{"compound": "orthorhombic F5 Fe1 Rb1", "space_group": "Immm", "method": "r2SCAN+U", "formation energy [eV/atom]": -2.50}
{"compound": "Co3Ni3BP2", "space_group": "P-62m", "method": "r2SCAN meta-GGA", "largest atomic moment [μB]": 0.66, "magnetisation [T]": 0.29, "size of the spin polarisation at Fermi level [%]": 71, "lead of parallel spins over the best other order [meV per magnetic atom]": 5}
{"compound": "TlNbO3", "space_group": "R-3", "method": "r2SCAN meta-GGA", "net magnetic moment [μB/atom]": 0.00}
{"compound": "VO(AsO4)", "space_group": "Cc", "method": "r2SCAN+U", "formation energy [eV/atom]": -1.83}
{"compound": "cubic Pd1 Sb1 Ti6", "space_group": "Fm3̄m", "method": "r2SCAN meta-GGA", "volume [Å³/atom]": 16.9}
{"compound": "rhombohedral Cr3 Cs2 O12 Sn1", "space_group": "R32", "method": "r2SCAN meta-GGA", "volume [Å³/atom]": 16.8}
{"compound": "rhombohedral C3 N1 U2 Zr2", "space_group": "R3̄m", "method": "r2SCAN meta-GGA", "calculated band gap [eV]": 0.00}
{"compound": "tetragonal Ge1 Li2 Sr1 Te4", "space_group": "I4̄2m", "method": "HSE06 hybrid DFT", "calculated least direct gap [eV]": 0.74}
{"compound": "rhombohedral As1 B3 S6", "space_group": "R3", "method": "HSE06 hybrid DFT", "calculated least direct gap [eV]": 3.31}
{"compound": "rhombohedral As2 Co1 Hf2 Rh1", "space_group": "R3m", "method": "r2SCAN meta-GGA", "net magnetic moment [μB/atom]": 0.00}
{"compound": "monoclinic Li3 Ni2 O6 Ru1", "space_group": "C2", "method": "r2SCAN+U", "volume [Å³/atom]": 8.9}
{"compound": "tetragonal Cl5 Ni1 Tl2", "space_group": "P4/mmm", "method": "r2SCAN+U", "net magnetic moment [μB/atom]": 0.00}
{"compound": "orthorhombic cesium aluminum bromide", "space_group": "Pnma", "method": "r2SCAN+rVV10", "formation energy [eV/atom]": -1.63}
{"compound": "YbAg", "space_group": "Pnma", "method": "r2SCAN meta-GGA", "formation energy [eV/atom]": -0.34}
{"compound": "α-BiB3O6", "space_group": "C2", "method": "r2SCAN meta-GGA", "volume [Å³/atom]": 12.6, "observed": "volume 11.13 Å³/atom (diffraction)"}
{"compound": "rhombohedral F6 Ni2 Sr1", "space_group": "R32", "method": "r2SCAN meta-GGA", "largest atomic moment [μB]": 1.68, "magnetisation [T]": 0.00, "lead of parallel spins over the best other order [meV per magnetic atom]": -102.9}